ordered Sn<sub>0.5</sub>Ge<sub>0.5</sub>Se (Pmn2<sub>1</sub>) (uniaxial strain ε = -0.5% along [100]) was studied in DFT-r2SCAN, where its direction-averaged hole mass m<sub>h</sub> (harmonic mean) equals 0.281 m0.
Within MACE-MPA-0 (machine-learned potential), CeScSi (I4/mmm) is found to have an enthalpy of formation of -0.54 eV per atom.
Within DFT-HSE06, TaW<sub>4</sub>Ru<sub>4</sub> (I4/mmm) is found to have a mean atomic volume of 15.2 Å^3/atom.
Within SevenNet-l3i5+D3(BJ) (machine-learned potential), SrTiO3 (R3m) is found to have an enthalpy of formation of -3.24 eV per atom. As measured, SrTiO3 (Pm-3m) has a formation enthalpy of -1672.4 kJ/mol (298 K).
PbGe<sub>2</sub>Cl<sub>6</sub> (C2/m) (uniaxial strain ε = -3% along [100]) was studied in r2SCAN+rVV10, where its electron effective mass m* equals 0.52 m0.
Within PBEsol+U, YOF (P4/nmm) is found to have a theoretical energy band gap of 2.57 eV. As measured, YOF (R-3m) has a band gap of 7.2 eV (powder).
Within SevenNet-l3i5 (machine-learned potential), Pb<sub>4</sub>Nb<sub>2</sub>O<sub>9</sub> (P6<sub>3</sub>/m) is found to have an enthalpy of formation of -1.80 eV per atom.
Within DFT (LDA), ZrAuGa (P-6m2) is found to have a theoretical energy band gap of 0.00 eV.
Within DFT-r2SCAN, ZrNbSi<sub>2</sub>Bi<sub>2</sub> (P4mm) (uniaxial strain ε = +1.2% along [001]) is found to have an energy relative to the unstrained structure of 1.063 meV atom⁻¹ and a uniaxial tensile stress (negative in compression) of 1.444 GPa.
Within DFT-r2SCAN, In3Al2N2P3 (R3m) is found to have a unit-cell parameter a of 3.791 Å, a lattice parameter c of 46.45 Å, a ρ<sub>calc</sub> of 4.476 g/cm3 and an average nearest-neighbor distance of 2.215 Å.
NbMoCo (Cm) (ordered Cm structure) was studied in DFT (LDA), where its density of electronic states g(E) within roughly 0.4 eV on either side of the Fermi level equals 1.044 states/eV per atom.
yttrium sulfide (Y<sub>2</sub>S<sub>3</sub>) (P-3m1) was studied in LDA+SOC, where its elastic tensor component C<sub>33</sub> equals 91.18 GPa, its elastic tensor component C<sub>44</sub> equals 47.67 GPa, its ν<sub>H</sub> equals 0.379, its polycrystalline P-wave velocity equals 5.021 km s⁻¹, its v<sub>t</sub> (polycrystal) equals 2.217 km s⁻¹ and its θ<sub>D</sub>^el equals 266.1 K.
Within PBEsol+SOC, Fe<sub>3</sub>Co<sub>4</sub>Sn<sub>2</sub> (P-3m1) is found to have a magnetization M of 1.47 μB/atom.
Zr5W4 (I4/mmm) was studied in PET-OMAD-S (machine-learned potential), where its enthalpy of formation equals 0.10 eV per atom.
Within PET-OMAD-S (machine-learned potential), CuCoSnSe<sub>4</sub> (Imma) (+3% biaxial (001) strain at constant perpendicular cell length) is found to have an energy relative to the unstrained structure of 17.41 meV atom⁻¹ and a mean in-plane stress (negative in compression) of 4.287 GPa.
V<sub>4</sub>AuAlB<sub>2</sub> (P-6m2) was studied in DFT-r2SCAN, where its elastic tensor component C<sub>33</sub> equals 309.9 GPa, its elastic tensor component C<sub>44</sub> equals 98.00 GPa, its ν<sub>H</sub> equals 0.266, its polycrystalline P-wave velocity equals 6.410 km s⁻¹, its v<sub>t</sub> (polycrystal) equals 3.621 km s⁻¹ and its θ<sub>D</sub>^el equals 514.8 K.